DFT results

Ni2GeSi [Pmm2] | PBE | volume 12.6 Å³ per atom
AsB2N [R3m] | PET-OMat-S (machine-learned potential) | volume 9.9 Å³ per atom
ordered K0.5Li0.5NbO3 [R3] | r2SCAN+D3(BJ)-ATM | volume 12.4 Å³ per atom
AsBiGa4PSb [Cm], superlattice period 2 + 2 | LDA | volume 25.3 Å³ per atom
4H-Ag [P63/mmc] | EAM (force field) | volume 17.2 Å³ per atom [expt.: volume = 18.04 Å³/atom (diffraction)]
LiS3Sb [R3c] | PET-OMat-S (machine-learned potential) | volume 20.7 Å³ per atom
ordered In0.25Al0.75As0.5P0.5 [Amm2], superlattice period 1 + 1 | r²SCAN | volume 22.9 Å³ per atom
Pt [Fm-3m] | PW91 | volume 15.7 Å³ per atom [expt.: volume = 15.09 Å³/atom (diffraction)]
MgZnSi2O6 [Cm], 1 + 1 superlattice | rigid-ion Morse (force field) (remark: doubtful: it relaxed to a cell whose proportions differ from the given one's by over 8%) | volume 10.8 Å³ per atom
CoCuAl [P3m1] | SevenNet-0 (machine-learned potential) | volume 12.3 Å³ per atom
GePdPtSi [Pm], superlattice period 2 + 2 | r²SCAN | volume 15.6 Å³ per atom
GeHfO8SiSn [Cmm2], superlattice period 1 + 1 | r²SCAN | volume 10.4 Å³ per atom
Co6TaV [Cmmm], superlattice period 1 + 1 | PBEsol | volume 11.2 Å³ per atom
ordered Hf0.25Zr0.25Ti0.5Si [Pm], superlattice period 1 + 1 | PET-OMat-S (machine-learned potential) | volume 16.3 Å³ per atom
SScSeTl [P2/m], superlattice period 1 + 1 | PET-OMat-S (machine-learned potential) | volume 25.2 Å³ per atom
CHf2N3Zr2 [C2/m], superlattice period 2 + 2 | PBEsol | volume 11.8 Å³ per atom